Computed values

Crystal; Symmetry; System; Method; Remark; Mean atomic volume [Å^3/atom]; measured
Sn6TeSe; Pmm2; (2+2) SL; DFT-PBEsol; -; 27.8; -
CsKV2N4; F-43m; -; DFT-PBEsol; -; 17.5; -
ZrVCN; Pmma; -; HSE03+SOC; -; 10.6; -
TaTiRu2; Pccm; (2+2) SL; DFT-PBEsol; -; 15.0; -
Mg2LiY; P4/mmm; 3 + 3 superlattice; DFT-PBEsol; -; 23.6; -
Pd2Ga3; P-3m1; -; DFT-r2SCAN; -; 16.2; -
CdSSe2; C2/m; -; DFT (LDA); -; 21.4; -
Heusler TiCo2Sn; Fm-3m; -; PET-OMat-S (machine-learned potential); -; 14.1; volume = 13.91 Å³/atom (diffraction)
SrSnN2; I-42d; -; PET-OMat-S (machine-learned potential); -; 17.6; -
BeAlGaTe4; I-4; (1+1) SL; DFT-r2SCAN; -; 29.0; -
Hf4ZrTiN2; Cmmm; (1+1) SL; HISS; -; 17.0; -
Al; Cmcm; -; WC; -; 17.4; Al (Fm-3m): volume = 16.41 Å³/atom (diffraction)
CuAgC4N6; C2/m; (1+1) SL; rev-vdW-DF2; doubtful: two programs disagree under rev-vdW-DF2; 13.7; -
In2AsP; P4/mmm; (3+3) SL; DFT-r2SCAN; -; 21.9; -
NbMoWAl; P4/mmm; 1 + 1 superlattice; PET-MAD-S 1.6 (machine-learned potential); -; 15.9; -
Li2TaNbFe2Sn2; P-4m2; (1+1) SL; DFT-PBEsol; -; 14.1; -
Zr2Co2Ni; Immm; -; DFT-r2SCAN; -; 14.9; -
LuTi2Ir2; I4/mmm; -; MACE-MPA-0 (machine-learned potential); -; 19.0; -
CuAgP2N4; I-4; (1+1) SL; DFT-r2SCAN; -; 10.3; -
Ta3Ti3WIr5; Cmmm; 2 + 2 superlattice; DFT-PBEsol; -; 15.3; -
MgCdGe2P4; R3m; (2+2) SL; DFT-PBEsol; -; 22.6; -
wurtzite silicon carbide; -; -; DFT (LDA); -; 10.2; volume = 10.34 Å³/atom (diffraction)
A-type lutetium oxide; P-3m1; -; DFT-r2SCAN; -; 12.7; Lu2O3 (I213): volume = 14.02 Å³/atom (diffraction)
Re2AlGaSi2; P4mm; 1 + 1 superlattice; DFT-r2SCAN; -; 13.5; -
W4B3C3; C2/m; (2+2) SL; DFT-HSE06; -; 9.8; -
Co2NiCuAl2In2; Pm; (2+2) SL; DFT-HSE06; doubtful; 14.2; -
Ti2SeS; P-6m2; (1+1) SL; PET-OMat-S (machine-learned potential); -; 16.0; -
V2Ru2CoNiPt2; Pmmm; (1+1) SL; MACE-MPA-0 (machine-learned potential); -; 13.3; -
LiTlBr4; C2/m; -; PET-OMat-S+D3(BJ) (machine-learned potential); -; 28.1; -
KScO2; P63/mmc; -; SevenNet-0 (machine-learned potential); -; 14.1; -
CsKBa2Sb2; P-3m1; (1+1) SL; PET-OMAD-S+D3(BJ) (machine-learned potential); -; 36.4; -
Zr2WAu; P4/mmm; -; rev-vdW-DF2; -; 19.1; -